| compound | symmetry | functional | remark | result | lab value |
|---|---|---|---|---|---|
| hexagonal Al₆FeGe₂ | P6̄2m | r2SCAN | the magnetic order is undecided | largest atomic moment 1.01 μB; magnetisation 0.00 T; size of the spin polarisation at Fermi level 0.00 %; lead of parallel spins over the best other order -3 meV per magnetic atom | - |
| MnAl3 | P42/mnm | r2SCAN | - | largest atomic moment 1.95 μB; magnetisation 0.00 T; size of the spin polarisation at Fermi level 0.00 %; lead of parallel spins over the best other order -39 meV per magnetic atom | - |
| cubic Mg₃NiO₄ | Pm3̄m | r2SCAN+U | - | largest atomic moment 1.65 μB; magnetisation 0.00 T; lead of parallel spins over the best other order -138 meV per magnetic atom | - |
| monoclinic Ba₂Cu₂O₁₀PtSrY₂ | C2/m | r2SCAN | - | largest atomic moment 0.62 μB; magnetisation 0.00 T; lead of parallel spins over the best other order -4 meV per magnetic atom | - |
| tetragonal SbSc₂ | P4/nmm | r2SCAN | the magnetic order is undecided | largest atomic moment 0.32 μB; magnetisation 0.07 T; size of the spin polarisation at Fermi level 11 %; lead of parallel spins over the best other order 2 meV per magnetic atom | - |
| monoclinic Ba₂CoGe₄Ni₄ | C2/m | r2SCAN | the magnetic order is undecided | largest atomic moment 1.69 μB; magnetisation 0.09 T; size of the spin polarisation at Fermi level 9 %; lead of parallel spins over the best other order -2 meV per magnetic atom | - |
| hexagonal Sb₃Sc₂Y₃ | P6₃/mcm | r2SCAN | - | largest atomic moment 0.43 μB; magnetisation 0.09 T; size of the spin polarisation at Fermi level 0.00 %; lead of parallel spins over the best other order 4 meV per magnetic atom | - |
| monoclinic O₄TiV₂ | C2/m | HSE06 | - | largest atomic moment 1.97 μB; magnetisation 0.00 T | - |
| monoclinic CoMnSi₂ | P2₁ | r2SCAN | - | largest atomic moment 1.79 μB; magnetisation 0.54 T; size of the spin polarisation at Fermi level 68 %; lead of parallel spins over the best other order 17 meV per magnetic atom | - |
| tetragonal As₂Mn₂Sr | I4/mmm | r2SCANh | - | largest atomic moment 4.12 μB; magnetisation 0.00 T | As2Mn2Sr (trigonal CaAl2Si2-type, P-3m1): ordered moment 3.6 μB (for Mn, neutron diffraction) |
| cubic BaNiO₆SrW | F4̄3m | r2SCAN+U | - | largest atomic moment 1.72 μB; magnetisation 0.00 T; lead of parallel spins over the best other order -13 meV per magnetic atom | - |
| tetragonal MnNi₆Zn | P4/mmm | r2SCAN | - | largest atomic moment 3.48 μB; magnetisation 0.88 T; size of the spin polarisation at Fermi level 40 %; lead of parallel spins over the best other order 39 meV per magnetic atom | - |
| Zr2Co2In | P4/mbm | r2SCAN | - | largest atomic moment 1.40 μB; magnetisation 0.00 T; size of the spin polarisation at Fermi level 0.00 %; lead of parallel spins over the best other order -32 meV per magnetic atom | - |
| orthorhombic BaKMn₄P₄ | Cmmm | r2SCAN | - | largest atomic moment 3.53 μB; magnetisation 0.00 T; size of the spin polarisation at Fermi level 0.00 %; lead of parallel spins over the best other order -391 meV per magnetic atom | - |
| orthorhombic Co₂MnSi | Imm2 | r2SCAN | - | largest atomic moment 3.17 μB; magnetisation 1.56 T; size of the spin polarisation at Fermi level 31 %; lead of parallel spins over the best other order 33 meV per magnetic atom | Co2MnSi (Fm-3m): saturation magnetisation 1.282 T (bulk); Co2MnSi (L21, Fm-3m): ordered moment 3.6 μB (for Mn) |
| rhombohedral Sc₂Tb | R3̄m | r2SCAN | 4f moments left out | largest atomic moment 0.34 μB; magnetisation 0.00 T; size of the spin polarisation at Fermi level 0.00 %; lead of parallel spins over the best other order -28 meV per magnetic atom | - |